Simulation summary

GGA-PBEsol run on Ni4Zn2AlGe (100) surface (space group #123), without spin polarization finished: surface energy per unit area = 1.53 J m-2
r²SCAN+rVV10 run on ErNb4Se8 (space group P-6m2) finished: bulk modulus B = 72 GPa
r²SCAN run on V3Mn5Si16 (space group Fmmm) finished: E(lowest non-FM order) − E(FM) = 9 meV per magnetic atom
r²SCANh run on Zn15PbSn8Si8P32 (space group #81) finished: volume per atom = 21.0 Å3/atom
r²SCAN+rVV10 run on Bi2Te3-type In2Te3 (space group R-3m), (01-12) surface (remark: perhaps lowered by a distortion) finished: surface energy per unit area = 0.35 J m-2
r²SCAN run on AgZnAuSiTe4 (space group #82) finished: theoretical minimum vertical gap between the valence and conduction bands = 0.66 eV, theoretical Eg (with SOC) = 0.49 eV
r²SCAN run on L21 Ni2TaAl finished: formation energy = -0.47 eV per atom
r²SCAN run on NbPtAl (space group P63/mmc) finished: volumetric mass density = 11.04 g/cm3, decomposition energy (negative if stable) = 58 meV per atom, E_coh = 5.99 eV per atom, total DOS at the Fermi energy = 0.61 per eV per atom
HSE run on wurtzite InAs (space group P63mc) finished: theoretical energy gap = 0.39 eV [measured: InAs (wurtzite, P63mc): band gap 0.48 eV (nanostructure, 10 K, polarized photocurrent spectroscopy)]
HSEsol run on Ca2Ge3O8 (space group #12) finished: theoretical minimum vertical gap between the valence and conduction bands = 5.52 eV, volumetric mass density = 4.79 g/cm3
r²SCAN run on Ni2CuSi (112) surface (space group #139), without spin polarization finished: work function φ = 5.01 eV
r²SCAN run on Ca3TeO6 (space group #163) finished: self-trapped electron level depth = 2.03 eV, energy gain on self-trapping of an excess electron = 0.51 eV, electron self-trapping energy at a metal or metalloid site = 0.51 eV